First-principles data

Calculations on ThCd2 (No. 191) with r2SCAN+SOC yield an atomic volume of 25.5 Å^3/atom. Calculations on Sr2In3GaO8 (No. 166) with r2SCAN+D3(BJ)-ATM yield an atomic volume of 14.4 Å^3/atom. With MACE-MPA-0 (machine-learned potential), we obtain for CrPdPt2 (No. 123) an atomic volume of 15.1 Å^3/atom. With GGA-PBEsol, we obtain for GaO (No. 71) an atomic volume of 13.4 Å^3/atom. With r2SCAN+SOC, we obtain for Nb3V2W3 (No. 65) an atomic volume of 16.0 Å^3/atom. With HSE, we obtain for Ga2GeTe (I-42d) an atomic volume of 26.8 Å^3/atom. With rVV10, we obtain for Cu2SnCl6 (R-3) an atomic volume of 23.4 Å^3/atom. Calculations on Al2Ga6TeS5Se2 (Cm) with PET-OMAD-S+D3(BJ) (machine-learned potential) yield an atomic volume of 22.1 Å^3/atom. With PET-OMat-S (machine-learned potential), we obtain for Ta3WCo6 (No. 1) an atomic volume of 13.2 Å^3/atom. In experiments on CdS (F-43m), the volume is 24.81 Å³/atom (diffraction). With r2SCAN+D3(BJ)-ATM, we obtain for CdS (No. 160) an atomic volume of 25.1 Å^3/atom. Calculations on SrCaAu2Ga2 (No. 164) with GGA-PBEsol yield an atomic volume of 22.5 Å^3/atom. Calculations on CdZn3O4 (I-42m) with HSE yield an atomic volume of 12.9 Å^3/atom. Calculations on AgAl6 (No. 166) with r²SCAN yield an atomic volume of 16.1 Å^3/atom. Calculations on In4GeSb2Se (No. 42) with r2SCAN+D3(BJ)-ATM yield an atomic volume of 32.1 Å^3/atom. Calculations on Fe3Ru5Co2Ni4 (No. 38) with r²SCAN yield an atomic volume of 12.1 Å^3/atom. With SevenNet-l3i5 (machine-learned potential), we obtain for Ba2Cu4Zn5 (C2/m) an atomic volume of 21.2 Å^3/atom. Experiment gives InAs (F-43m) a volume of 27.79 Å³/atom (diffraction). Calculations on InAs (P42/mnm) with HSE yield an atomic volume of 30.1 Å^3/atom. Calculations on MgHg2SSe2 (No. 8) with MACE-MPA-0 (machine-learned potential) yield an atomic volume of 28.4 Å^3/atom. Calculations on YRhNiB2C (No. 119) with r²SCAN yield an atomic volume of 11.5 Å^3/atom. With GGA-PBEsol, we obtain for La2Os4Ga3CuC2 (No. 107) an atomic volume of 15.6 Å^3/atom. With AM05, we obtain for BaSnS3 (No. 221) an atomic volume of 25.9 Å^3/atom. Calculations on K2SeSO8 (No. 1) with HSE (remark: doubtful: it relaxed to a cell whose proportions differ from the given one's by over 8%) yield an atomic volume of 17.2 Å^3/atom. Calculations on 4H-CdBr2 with PET-MAD-S 1.6+D3(BJ) (machine-learned potential) yield an atomic volume of 28.6 Å^3/atom. Calculations on La2Ni4Sb2CN (No. 12) with HSE03 yield an atomic volume of 16.5 Å^3/atom.